First-principles data

Q: What does r2SCAN give for ordered AgAl₀.₅Ga₀.₅S₂ [P3m1] (2 + 2 superlattice)?
A: The calculated band gap Eg is 1.29 eV.

Task: estimate the HSEsol result for orthorhombic platinum silicide [Pnma].
Answer: calculated band gap Eg 0.00 eV
In experiments on it, the band gap is 0 eV (B31, a metal, no gap).

Task: estimate the HSEsol result for ordered Si₀.₅Ge₀.₅ [P2₁] (2 + 2 superlattice).
Answer: calculated band gap Eg 1.11 eV
In the lab, Si0.5Ge0.5 (alloy, amorphous) shows an optical gap of 1.43 eV (film, hydrogenated a-Si,Ge:H, about 50 at.% Ge, magnetron sputtered, Tauc plot).

Task: estimate the HSE06 result for ordered RuCoCuAl₀.₅Ga₀.₅ [P4mm] (2 + 2 superlattice) (remark: doubtful: the cell isn't fully relaxed).
Answer: calculated band gap Eg 0.00 eV

Q: What does PBEsol give for TaWRu4In2 [R-3m] (2 + 2 superlattice)?
A: The calculated band gap Eg is 0.00 eV.

Task: estimate the HSE06+D3(BJ) result for an isolated sheet of Ni₃GaTe₂.
Answer: calculated band gap Eg 0.00 eV

Q: What does HSE06 give for AsTe [Fm-3m]?
A: The calculated band gap Eg is 0.00 eV.

Q: What does HSE06 give for WBC [P2/c] (2 + 2 superlattice)?
A: The calculated band gap Eg is 0.00 eV.

Task: estimate the r2SCAN result for MgHfZr [P21/m] (2 + 2 superlattice).
Answer: calculated band gap Eg 0.00 eV

Q: What does PBEsol give for BaLaCuSe₃ [P2₁/m]?
A: The calculated band gap Eg is 0.68 eV.

Q: What does OFR2 give for Ti₆GeSb [C2/m] (2 + 2 superlattice)?
A: The calculated band gap Eg is 0.00 eV.

Q: What does PBEsol give for NdCo₂Cd [Pmma]?
A: The calculated band gap Eg is 0.00 eV.

Q: What does r2SCAN give for TiTaCu [P4/nmm]?
A: The calculated band gap Eg is 0.00 eV.

Task: estimate the MVS result for ordered Hf₀.₅Ti₀.₅In₀.₅Al₀.₂₅Ga₀.₂₅ [Pmm2] (2 + 2 superlattice).
Answer: calculated band gap Eg 0.00 eV

Task: estimate the rev-vdW-DF2 result for GeInBiSe [P3m1] (remark: doubtful: the gap is so narrow that the bands may be crossed or inverted).
Answer: calculated band gap Eg 0.02 eV

Q: What does MS2 give for IrAl2 [Fm-3m]?
A: The calculated band gap Eg is 0.00 eV.

Task: estimate the r2SCAN result for HgSnSe [Cmme].
Answer: calculated band gap Eg 0.00 eV

Q: What does HSE06 give for Ni₂TeS₆ [P3̄1m]?
A: The calculated band gap Eg is 0.00 eV.

Task: estimate the HSEsol result for Sc4Mn2Fe2Si3Ge [Pm] (4 + 4 superlattice).
Answer: calculated band gap Eg 0.00 eV

Task: estimate the HSE06 result for CuInSeS [Pm] (2 + 2 superlattice).
Answer: calculated band gap Eg 0.92 eV
In experiments on CuInSeS (alloy, I-42d), the band gap is 1.2 eV.

Q: What does HSE06 give for TiNiPt₂AlGa [Pmm2] (1 + 1 superlattice)?
A: The calculated band gap Eg is 0.00 eV.

Q: What does HSE06 give for TiGaRuIr [F-43m] (1 + 1 superlattice)?
A: The calculated band gap Eg is 0.54 eV.

Task: estimate the r2SCAN-L result for ordered Hf₀.₅Zr₀.₅C [P6₃/mmc].
Answer: calculated band gap Eg 0.00 eV

Task: estimate the HSE06 result for MoWB [P4/mbm] (1 + 1 superlattice).
Answer: calculated band gap Eg 0.00 eV

Task: estimate the GAM result for VCoSiGe [Pmm2] (1 + 1 superlattice).
Answer: calculated band gap Eg 0.00 eV

Q: What does r2SCAN give for BiInAsP [R3m] (4 + 4 superlattice)?
A: The calculated band gap Eg is 0.00 eV.

Task: estimate the GW (G0W0 from LDA) result for rutile-type calcium chloride.
Answer: calculated band gap Eg 8.30 eV
As measured, CaCl2 (Pnnm) has a band gap of 10.5 eV (single crystal, XPS and quantum yield).

Q: What does N12-SX give for an isolated sheet of boron monoselenide (BSe) (two layers, parallel, Se over B)?
A: The calculated band gap Eg is 3.34 eV.

Q: What does BLYP give for AuCu₂ [Cmcm]?
A: The calculated band gap Eg is 0.00 eV.

Task: estimate the LC-ωPBE result for ordered K₀.₅Rb₀.₅GdSeS [Pm] (2 + 2 superlattice) (remark: doubtful: the k-points may have missed a band edge, or a crossing of bands).
Answer: calculated band gap Eg 7.29 eV

Task: estimate the M05-2X result for KBrF [I4/mmm].
Answer: calculated band gap Eg 6.28 eV

Q: What does TPSS give for MgAl₂Se₂S₂ [P4̄] (2 + 2 superlattice)?
A: The calculated band gap Eg is 3.23 eV.